Computed values

| Crystal | Symmetry | Case | experimental value | Functional | Remark | Result |
|---|---|---|---|---|---|---|
| ZrTiCoSi2 | I-4m2 | - | - | PBEsol | - | density of states within about 0.2 eV of the Fermi level 0.967 states/eV per atom; spin polarisation near the Fermi level 30.57 %; shear modulus (Hill average) 51.47 GPa; Young's modulus (Hill average) 139.2 GPa; elastic constant C11 206.6 GPa; elastic constant C12 129.6 GPa |
| LaMnGe | P4/nmm | +1% axial strain in the [001] direction | unstrained LaMnGe (P4/nmm): ordered moment = 2.41 μB (for Mn, 280 K, neutron powder diffraction) | r2SCAN+SOC | - | density of states within about 0.2 eV of the Fermi level 0.911 states/eV per atom; largest spin moment on one atom 3.458 μB; largest orbital moment on one atom, in size 0.003 μB |
| Ta2CoB2 | Immm | - | - | r2SCAN | - | density of states within about 0.2 eV of the Fermi level 0.518 states/eV per atom |
| Mo2In2C | P63/mmc | - | - | WC | - | density of states within about 0.2 eV of the Fermi level 0.480 states/eV per atom |
| Ta5MoCo4 | P4/mmm | - | - | SOGGA | - | density of states within about 0.2 eV of the Fermi level 1.071 states/eV per atom |
| Ti3MoRu3Co | P4mm | (100) plane strained biaxially by +3% | - | PBEsol | - | density of states within about 0.2 eV of the Fermi level 0.614 states/eV per atom; spin polarisation near the Fermi level -11.18 %; largest spin moment on one atom 1.264 μB; energy relative to the unstrained cell 31.21 meV/atom; mean in-plane stress, positive in tension 11.70 GPa |
| Ir2Ni | P-3m1 | (11-20) plane strained biaxially by -1.5% | - | r2SCAN | - | density of states within about 0.2 eV of the Fermi level 1.123 states/eV per atom; mean Fermi velocity 4.473 10⁵ m/s; energy relative to the unstrained cell 12.30 meV/atom; mean in-plane stress, positive in tension -10.30 GPa |
| Pt3Ge | I4/mcm | 6 GPa | - | revTPSS | doubtful: the average over energy may be far from the value at the Fermi level itself, and can even change the other way | density of states within about 0.2 eV of the Fermi level 0.249 states/eV per atom |
| Lu6Te2S | C2/m | - | - | r2SCAN | - | density of states within about 0.2 eV of the Fermi level 1.026 states/eV per atom |
| RhCu5 | Amm2 | - | - | PBEsol | - | density of states within about 0.2 eV of the Fermi level 0.614 states/eV per atom; energy relative to the C2/m structure 18.25 meV/atom |
| Al4N2PSb | R3m | - | - | OFR2 | - | density of states within about 0.2 eV of the Fermi level 0.185 states/eV per atom |
| MoRu | P-3m1 | - | - | r2SCAN+SOC | - | density of states within about 0.2 eV of the Fermi level 0.992 states/eV per atom |
| Ni3S2 | Cmcm | - | - | PBEsol | - | density of states within about 0.2 eV of the Fermi level 0.777 states/eV per atom |
| La2RhIn4Ge2 | I4/mmm | - | - | BEEF-vdW | - | density of states within about 0.2 eV of the Fermi level 0.475 states/eV per atom |
| Ni5AuIn2 | I4/mmm | - | - | PBEsol | - | density of states within about 0.2 eV of the Fermi level 0.946 states/eV per atom; shear modulus (Hill average) 64.94 GPa; Young's modulus (Hill average) 173.2 GPa; elastic constant C11 263.6 GPa; elastic constant C12 109.7 GPa; elastic constant C13 153.3 GPa |
| Ti4NiGaN2 | P-6m2 | -0.5% axial strain in the [1-100] direction | - | BLYP | - | density of states within about 0.2 eV of the Fermi level 0.750 states/eV per atom |
| AgAu2Pb | Cmc21 | - | - | r2SCAN | doubtful | density of states within about 0.2 eV of the Fermi level 0.352 states/eV per atom |
| TiNb5NiPt | Pmm2 | - | - | BEEF-vdW | - | density of states within about 0.2 eV of the Fermi level 0.836 states/eV per atom |
| Cr4FeIr4 | Imm2 | - | - | LDA | doubtful: the average over energy may be far from the value at the Fermi level itself, and can even change the other way | density of states within about 0.2 eV of the Fermi level 1.226 states/eV per atom |
| Mg4PdAg2 | R-3m | - | - | LDA | - | density of states within about 0.2 eV of the Fermi level 0.357 states/eV per atom |
| PtNi3Ge2 | P4mm | - | - | WC | - | density of states within about 0.2 eV of the Fermi level 0.240 states/eV per atom |
| Sn4CdS4Te | I4/m | - | - | LDA | - | density of states within about 0.2 eV of the Fermi level 0.068 states/eV per atom |
| Nb4CN3 | Cmmm | - | - | r2SCAN | - | density of states within about 0.2 eV of the Fermi level 0.375 states/eV per atom |
| WIr5 | Amm2 | +2.4% biaxial strain in the (100) plane, other dimensions held | - | r2SCAN | - | density of states within about 0.2 eV of the Fermi level 0.808 states/eV per atom; energy relative to the unstrained cell 40.64 meV/atom; mean in-plane stress, positive in tension 17.61 GPa |